DFT results

At the G0W0+BSE level, rhombohedral BiZn2SbO6 [R-3, No. 148] shows a median of the energy distribution of optical transitions of 6.846 eV.
At the DFT (PBEsol) level, tetragonal AlCd2LiSe4 [I-4, No. 82] shows a Debye temperature ΘD from the average sound velocity of 212.8 K.
At the SOGGA11 level, tetragonal Ni2Ce3B2N3 [I4/mmm, No. 139] (biaxial ε∥ = +1%, (001) plane) shows a D(E) averaged from about 0.2 eV below to about 0.2 eV above EF of 1.145 states/eV per atom.
According to HSE06+D3(BJ), hexagonal AlSe [P63mc, No. 186] has a theoretical minimum direct band gap of 2.979 eV.
At the DFT (r2SCAN) level, NpNi2Ge2 [P4/mmm] (+0.5% uniaxial strain along [001]) shows a D(E) averaged from about 0.4 eV below to about 0.4 eV above EF of 1.102 states/eV per atom, a maximum atom-resolved spin moment of 3.590 μ_B, a strain energy of 0.218 meV/atom and a σ_uniaxial (tensile > 0) of 0.517 GPa.
According to DFT (r2SCAN), rhombohedral AlAuAg2Sc4 [R-3m, No. 166] has an E_f of -0.51 eV/atom.
According to DFT (r2SCAN), Ga4BP5 [R3m] has an E_f of -0.36 eV/atom.
According to M06-SX, AuNCO [Cmcm] (at 8 GPa) has a theoretical band gap Eg of 1.74 eV.
According to DFT (r2SCAN), hexagonal LaGe [P63/mmc, No. 194] (initialized in the NiAs-type phase) (remark: doubtful) has an average vF of 3.281 10⁵ m/s.
According to PBEsol+DMFT, tetragonal SnFeCa [P4/nmm, No. 129] has a largest screened d-shell local moment in the paramagnetic phase of 2.074 μ_B and a largest instantaneous d-shell magnetic moment of 2.450 μ_B.
According to OFR2, trigonal ZrHf4Se8Te2 [P3m1, No. 156] has a D(E) averaged from about 0.4 eV below to about 0.4 eV above EF of 0.180 states/eV per atom.
According to DFT (r2SCAN), orthorhombic GaIn3Te4 [Pmmm, No. 47] (uniaxially strained by -2.4% along [010], zero transverse strain) has a mean NN distance of 2.998 angstrom, a shortest center-to-vertex distance in the Te coordination polyhedron of 2.998 angstrom and a distance from tellurium to the furthest atom in its first coordination sphere of 3.111 angstrom.
According to OFR2, rhombohedral RuFeK2O6 [R3m, No. 160] (-0.5% axial strain in the [0001] direction) has a D(E) averaged from about 0.2 eV below to about 0.2 eV above EF of 0.269 states/eV per atom, a spin polarization near the Fermi level of -11.51 % and a maximum atom-resolved spin moment of 1.356 μ_B.
At the DFT (PBEsol) level, orthorhombic CdGePSb [I212121, No. 24] shows an E_f of 0.03 eV/atom.
According to BEEF-vdW, trigonal CoRu7W2 [P3m1, No. 156] has a theoretical band gap Eg of 0.00 eV.
At the GFN1-xTB (tight binding) level, CSi4 [I41/amd] shows an atomic volume of 17.1 A^3/atom.
At the hybrid DFT (HSE06) level, tetragonal Bi5InBa2 [I4mm, No. 107] (uniaxially strained by -3.6% along [110], zero transverse strain) shows a theoretical band gap Eg of 0.00 eV.
As measured, CuAl2 (I4/mcm) has a Debye temperature of 402 K (single crystal, from elastic constants, pulse-echo-overlap elastic constants at 4.2 K). At the PET-OMAD-S (machine-learned potential) level, tetragonal CuAl2 [I4/mmm, No. 139] shows a Debye temperature ΘD from the average sound velocity of 279.9 K.
According to WC, tetragonal NbSrPS2 [P4/mmm, No. 123] has a D(E) averaged from about 0.2 eV below to about 0.2 eV above EF of 0.352 states/eV per atom.
At the DFT (r2SCAN) level, VPd7 [I4/mmm] (+1% biaxial strain in the (110) plane) shows a theoretical band gap Eg of 0.00 eV.
At the AM05 level, trigonal Al3PtNi2 [P3m1, No. 156] shows a D(E) averaged from about 0.2 eV below to about 0.2 eV above EF of 0.500 states/eV per atom.
According to revTPSS, Ag6In2BiSb [P-6m2] has a D(E) averaged from about 0.2 eV below to about 0.2 eV above EF of 0.397 states/eV per atom.
At the PBE0 level, monoclinic Ti4Pb2O9F2 [C2/m, No. 12] (biaxial ε∥ = +2%, (010) plane) shows a theoretical minimum direct band gap of 4.763 eV.
According to Stillinger-Weber (force field), trigonal ZnHg5Se5Te [P3, No. 143] has a Hill-averaged shear modulus GH of 19.48 GPa, a modulus of elasticity (Hill average) of 52.04 GPa, an elastic tensor component C11 of 80.27 GPa, an elastic tensor component C12 of 41.11 GPa, an elastic tensor component C13 of 36.97 GPa and an elastic tensor component C33 of 83.65 GPa.